{"formula": "Ba2Au5Sb2As", "sg": "P-4m2", "xc": "DFT-HSE06", "calculated energy gap [eV]": 0.00}
{"formula": "tetradymite-type Sb2SeTe2", "sg": "R-3m, #166", "case": "substitutional In on the Sb site (In_Sb), on 1 of 14 sublattice sites", "xc": "MS0", "calculated maximum gap around the Fermi energy [eV]": 0.325, "calculated occupied-unoccupied gap [eV]": 0.325, "observed": "undoped Sb2SeTe2 (R-3m): band gap = 0.34 eV (296 K, optical transmission)"}